Computed values

1. monoclinic CaTl2I4 [#12], under 1 GPa pressure: PBEsol cell volume per atom 37 Å^3/atom
2. hcp Al [P63/mmc], -0.8% uniaxial strain along [0001]: MS2 cell volume per atom 16 Å^3/atom [measured: unstrained Al (Fm-3m): volume 16.60 Å³/atom (diffraction)]
3. tetragonal HgTaPd [#129]: PBEsol cell volume per atom 18 Å^3/atom
4. tetragonal VPd2Pt [#123], -1.6% isotropic strain within the (100) plane: SevenNet-l3i5 (machine-learned potential) cell volume per atom 15 Å^3/atom